Calculations on Al substituting for Zn (site 1 of 2) in MgTiRh4Zn2 in P4/mmm (1 in 8) with WC (remark: doubtful: it includes the strain energy of another functional's geometry) yield a substitution energy of -1.6 eV.
With PBEsol, we obtain for an Al substitutional on Ge in ordered Ge₀.₂₅Si₀.₇₅ in Cmcm, no. 63 (doped at 1 in 8, biaxially strained by +2.4% in the (010) plane) a calculated gap between filled and empty levels of 0.000 eV.
With HSE06, we obtain for a (110) slab of Y₃ScAg₂ in P4/mmm, no. 123 (10.0 Å thick) a work function of 3.1 eV.
Calculations on Ni₂Cu₁₃ in P-1, no. 2 with vdW-DF2 (remark: doubtful: it includes the strain energy of another functional's geometry) yield a formation energy of 0.1 eV per atom.
With HSE06, we obtain for AlGa₃P₂Sb₂ in Pm, no. 6 a calculated band gap of 0.6 eV.
With PET-OMat-S (machine-learned potential), we obtain for a neutral vacant Rh site (next to 3 Ge and 8 Zn) in Rh₂Zn₄GeSi in P-6m2, no. 187 (32-atom cell, μi = μi(pure element)) a formation energy of 2.1 eV.
With LDA, we obtain for a (10-10) slab of LaCu₃Ge₂ in P6₃/mmc, no. 194 (7.1 Å thick) a density of states within about 0.2 eV of the Fermi level of 0.585 states/eV per atom.
With vdW-DF3-opt2, we obtain for a (110) slab of LaTaN₂O in Pmc2₁, no. 26 (9.9 Å thick) (remark: doubtful: it includes the strain energy of another functional's geometry) a surface energy of 2.0 J/m².
With r²SCAN+SOC, we obtain for a neutral interstitial C atom in Y₆AlSb₂ in P-62m, no. 189 (27-atom cell, μi = μi(pure element)) (remark: doubtful: it includes the strain energy of another functional's geometry) a formation energy of -0.9 eV.
Calculations on a (100) slab of GeTe (germanium monotelluride) in P4/m, no. 83 (11.1 Å thick) with PBEsol yield a surface energy of 0.1 J/m².
Calculations on an Ir substitutional on Co (next to 8 Fe and 4 Pt) in Fe₆Co₃Pt₄Ni₃ in Cmmm, no. 65 (sublattice concentration 1/6) with r²SCAN yield a substitution energy of 0.0 eV.
Calculations on a neutral vacant Cl site (2-fold site) in FeCl₄ (iron tetrachloride) in Cmmm, no. 65 (simulation box of 40 atoms) with HISS (remark: doubtful) yield a calculated widest gap near the Fermi level of 0.636 eV.
Calculations on a neutral W-on-Mo antisite defect (14-fold site) in ordered W₀.₅Mo₀.₅ in R3, no. 146 (supercell of 32 atoms, under molybdenum-rich conditions) with r²SCAN-L (remark: doubtful: it includes the strain energy of another functional's geometry) yield a formation energy of -0.2 eV.
With r²SCAN, we obtain for an Au substitutional on Zr in 1T-zirconium ditelluride (sublattice concentration 1/9) a density of states within about 0.4 eV of the Fermi level of 0.288 states/eV per atom.
With HSE06, we obtain for TaPt in P4/nmm, no. 129 a density of states within about 0.4 eV of the Fermi level of 0.349 states/eV per atom.
With PBEsol+DMFT, we obtain for a Ni substitutional on Pt (site 3 of 3) in Pt₅Au in P4/mmm, no. 123 (20% Ni-doped) a largest lasting moment of a d shell in the paramagnet of 0.383 μB and a largest instantaneous moment of a d shell of 1.067 μB.
Calculations on a La substitutional on Ba (10-fold site) in Ba₂V₃O₉ in P2₁, no. 4 (sublattice concentration 1/4) with PBEsol yield a net spin moment of the cell of 3 μB and a largest spin moment on one atom of 1.126 μB.
With LDA, we obtain for a Bi substitutional on Pt in Tl₂PtCl₄Br₂ in I4/mmm, no. 139 (sublattice concentration 1/4) (remark: doubtful: it includes the strain energy of another functional's geometry) a substitution energy of -0.5 eV.
Calculations on a Li substitutional on Zn in ZnTa₂N₄ in I4₁/amd, no. 141 (sublattice concentration 1/4) with r²SCAN (remark: doubtful) yield a net spin moment of the cell of 0.370 μB and a largest spin moment on one atom of 0.036 μB.
Calculations on Ca₂PtLi in Cm, no. 8 with HSE06 yield a volume of 28 Å³ per atom.
Calculations on a (100) slab of BeHg₃Te₄ in I-42m, no. 121 (6.3 Å thick) with HSE06 yield a calculated smallest direct gap of 1.736 eV.
Calculations on a (001) slab of FrCdI₃ in C2/m, no. 12 (12.2 Å thick) with HSE06 yield a calculated band gap of 4.1 eV.
Calculations on a 2D form of TiTe₂ (titanium ditelluride) in P6₃mc, no. 186 (4 ML) with LDA (remark: doubtful: the result may have an error that comes from the set-up or the analysis) yield a work function of 5.2 eV. Experimentally, TiTe2 (1T-CdI2 type, P-3m1) has a work function of 5.5 eV ((001) face, very-low-energy electron diffraction).
With r²SCAN, we obtain for a (101) surface slab of Ti₃MoCo₂ (slab thickness ca. 9 Å, Miller indices {310} referred to the underlying cubic lattice) a density of states within about 0.2 eV of the Fermi level of 1.023 states/eV per atom.